Simulation summary

formula, functional, remark, ω_max(Γ) [1/cm], experimental value
β-SiC, "PET-MAD, harmonic, on a structure that the potential relaxed and DFT didn't", without LO-TO splitting, 755, "highest zone-centre phonon = 797.5 cm⁻¹ (3C (zinc blende), 292 K, FTIR reflectance)"